First-principles data

With r2SCANh, of the electrons alone, at long wavelengths, we obtain for m-HfO2 a birefringence Δn of 0.079 and a refractive index n of 2.084. Experimentally, HfO2 (monoclinic, P21/c) has a refractive index of 2.01 (film, at 550 nm, spectroscopic ellipsometry).